Computed values

formula, space group, case, theory, remark, result, measured
Cs2PtC2, P-3m1, +4.5% uniaxial strain along [0001], SCAN, doubtful, hole mass (harmonic mean over directions) 0.509 m_e, -
TiGeO₄, Cmmm, -, DFT-PBE, -, bulk modulus 204 GPa, -
MoWTe₄, -, ultrathin sheet, DFT (LDA), -, ionization potential 5.07 eV, -
wurtzite HgTe, P63mc, +0.75% biaxial strain in the (11-20) plane, DFT (LDA), -, volume 33.9 Å³/atom, unstrained HgTe (F-43m): volume 33.70 Å³/atom (diffraction)
AlGaInP₃, P3m1, biaxially strained by +2.25% in the (112̄0) plane, GFN1-xTB (tight binding), -, "energy relative to the unstrained cell 9.663 meV/atom; mean in-plane stress, positive in tension 2.933 GPa", -
NiPt₂TiSi₄, Pm, uniaxial [010] strain of +1.5%, MACE-MPA-0 (machine-learned potential), -, volume 14.7 Å³/atom, -
trigonal Te, P3₁21, uniaxial [11̄00] strain of +1.2%, MACE-MPA-0+D3(BJ) (machine-learned potential), doubtful: it relaxed to a cell whose proportions differ from the given one's by over 8%, lowest optical phonon at the zone centre (negative if imaginary) 67.87 cm⁻¹, -
Al₅Rh₂Ru₃, P4/mmm, biaxially strained by -1% in the (100) plane, SevenNet-0 (machine-learned potential), -, volume 13.5 Å³/atom, -
Al₂AsSb, R3m, -, PBE+D3(BJ), -, volume 26.0 Å³/atom, -
orthorhombic NiGe, Pnma, biaxially strained by -0.8% in the (100) plane, DFT-PBEsol, -, lattice constant a 5.364 Å; lattice constant b 3.414 Å; lattice constant c 5.688 Å; density 8.374 g/cm³; mean distance to the nearest neighbour 2.323 Å; shortest distance from Ge to its first shell of neighbours 2.323 Å, "NiGe (Pnma): a = 5.381, b = 3.428, c = 5.811 Å (diffraction, on the paper's own axes)"
Sb2SeTe2, -, sheet, HSE06@PBE, doubtful, electron affinity 4.03 eV, -
Cd₈Cr₄Sm, I4/mmm, -, DFT-PBE, -, formation energy 0.18 eV/atom, -